Computed values

LDA gives a free-standing 2D crystal of CdSn₃O₄ (remark: doubtful) an electron affinity of 2.6 eV. LDA gives Ti4CN [P2/c] a density of states within about 0.4 eV of the Fermi level of 0.584 states/eV per atom. PBEsol predicts that W3NbGeSi7 [Imm2] has a density of 9.137 g/cm³, a mean distance to the nearest neighbour of 2.618 Å, a lattice constant a of 4.568 Å, a lattice constant b of 9.141 Å, a lattice constant c of 7.954 Å and a mean distance from the Nb site to its 10 nearest neighbours of 2.645 Å. SevenNet-0 (machine-learned potential) predicts that Cd₃In₂GeO₈ [Cm] (+2.25% isotropic strain within the (001) plane) has an energy relative to the unstrained cell of 4.574 meV/atom and a mean in-plane stress, positive in tension of 1.983 GPa. r2SCAN gives SnSi₂C₃ [Cm] (-0.75% isotropic strain within the (001) plane) a hole mass (harmonic mean over directions) of 0.445 m_e. PBE predicts that rock-salt PbTe [Fm-3m] (-1% biaxial strain in the (110) plane) has a volume of 35 Å³ per atom. Experimentally, unstrained PbTe (Fm-3m) has a volume of 33.73 Å³/atom (diffraction). HSE06@PBE predicts that GaAlO3 [Cm] has a computed band gap of 5.0 eV. Experiment gives GaAlO3 (alloy, R-3c) a band gap of 6.45 eV (film, XPS energy-loss onset). PBEsol gives Ag2CuAl9 [P4/mmm] (+1.6% biaxial strain in the (001) plane) a volume of 16 Å³ per atom. PET-OMat-S (machine-learned potential) gives MnPtCu [P3m1] (remark: not the ground state) a volume of 14 Å³ per atom. PET-OMAD-S (machine-learned potential) predicts that GaAl2N3 [P3m1] (+1% biaxial strain in the (0001) plane, other dimensions held) has an energy relative to the unstrained cell of 3.183 meV/atom and a mean in-plane stress, positive in tension of 4.643 GPa. PBE predicts that rutile tin dioxide has a mean distance to the nearest neighbour of 2.093 Å, a lattice constant a of 4.833 Å, a lattice constant c of 3.247 Å and a mean distance from the Sn site to its 6 nearest neighbours of 2.094 Å. In experiments on SnO2 (P42/mnm), a = 4.737, c = 3.185 Å (tetragonal). PBEsol+D3 predicts that Sn2CGe [P3m1] has a density of states within about 0.2 eV of the Fermi level of 0.233 states/eV per atom. PBE+D3(BJ) gives NbReSe₄ [P6̄m2] a density of states within about 0.2 eV of the Fermi level of 0.784 states/eV per atom. EAM (force field) gives WPt [P4/mmm] a volume of 17 Å³ per atom. PBE predicts that K₂ClBr [R3̄m] (uniaxial strain ε = -1.5% along [112̄0]) (remark: without LO-TO splitting) has a top optical phonon of 144 cm⁻¹. MACE-MPA-0 (machine-learned potential) gives marcasite-type FeP2 [Pnnm] (+1.5% biaxial strain in the (001) plane) (remark: without LO-TO splitting) a top optical phonon of 396 cm⁻¹. r2SCAN predicts that Sc2O3 [R3m] (at 4 GPa) has a density of 3.792 g/cm³, a mean distance to the nearest neighbour of 2.043 Å and a shortest distance from Sc to another atom of 1.967 Å. In experiments on Sc2O3 (cubic, Ia-3) at ambient pressure, the density is 3.864 g/cm³ (298 K). MACE-MPA-0 (machine-learned potential) predicts that Pb2LaTaO6 [P4/mmm] has an energy of formation of -2.2 eV per atom. PBE gives MnZnO₂ [Pmc2₁] (-2% isotropic strain within the (001) plane) a net moment of 1.2 μB per atom. PBEsol gives TiCuAl2 [P4/mmm] (on the lattice of CoCuAl2) a density of states within about 0.2 eV of the Fermi level of 0.398 states/eV per atom, a mean Fermi velocity of 5.249 10⁵ m/s, a shear modulus (Hill average) of 90.91 GPa, a Young's modulus (Hill average) of 241.3 GPa, an elastic constant C11 of 386.4 GPa and an elastic constant C12 of 66.96 GPa. PBEsol predicts that GaAlP₂ [R3m] has a static permittivity of 12. PBE+D3(BJ) gives a sheet of WS2 a mean in-plane Young's modulus of the sheet of 145.9 N/m. LDA predicts that HfCo₃Si₄ [Pm] has an energy of formation of -0.6 eV per atom. MACE-MPA-0 (machine-learned potential) predicts that GePbCSn [P3m1] has an energy of formation of 0.7 eV per atom. PBEsol gives InGa₂NSb₂ [I4̄m2] a density of 6.079 g/cm³, a mean distance to the nearest neighbour of 2.405 Å, a lattice constant a of 3.938 Å, a lattice constant c of 18.03 Å and a mean distance from the N site to its 4 nearest neighbours of 2.138 Å. PW91 gives KLiTe₂ [P6₃/mmc] (external pressure of 6 GPa) (remark: without LO-TO splitting) a top optical phonon of 272 cm⁻¹. WC predicts that MoCoZn₂ [P4/mmm] (+6.75% shear deformation between [001] and [110]) has a net moment of 0.4 μB per atom. r2SCAN gives NbC (niobium carbide) [Fm3̄m] (fixed VC cell) a density of states within about 0.2 eV of the Fermi level of 0.275 states/eV per atom, a mean Fermi velocity of 10.01 10⁵ m/s, a shear modulus (Hill average) of 348.1 GPa, a Young's modulus (Hill average) of 901.9 GPa, an elastic constant C11 of 1613 GPa and an elastic constant C12 of 295.8 GPa. In experiments on unstrained NbC (B1, Fm-3m), the shear modulus is 188 GPa (300 K). In experiments on unstrained NbC (cubic, Fm-3m), the Young's modulus is 500 GPa (300 to 700 K). PBEsol gives NbPdSi2 [P21/m] (at 6 GPa) a volume of 14 Å³ per atom. r2SCAN gives Pb₅SnS₄Se₂ [C2/m] (uniaxial strain ε = -3% along [010]) (remark: doubtful: the gap is so narrow that the bands may be inverted) a mean electron mass of 0.15 electron masses. PBE predicts that alpha-gallium phosphate [P3₁21] (-1% isotropic strain within the (0001) plane) has a strain normal to the (0001) plane of 0.506 %. HSE06 predicts that Sn₃ZnO₄ [P4mm] has a computed smallest direct gap of 2.390 eV.